ZnZrO$_3$ (Pm$\bar{3}$m), at 6 GPa
functional: RPBE
calculated band gap: 0.00 eV

ThRu2 (Fd-3m), +1% biaxial strain in the (001) plane
functional: r²SCAN
volume: 18.6 Å³ per atom
experiment: unstrained ThRu2 (Fd-3m): volume = 18.67 Å³/atom (diffraction)

TaWSSe$_3$ (Pm)
functional: PBE+D3(BJ)
density of states within about 0.4 eV of the Fermi level: 0.356 states/eV per atom

ordered BaZr$_{0.5}$Ti$_{0.5}$O$_3$ (P4/mmm)
functional: PBE
volume: 14.1 Å³ per atom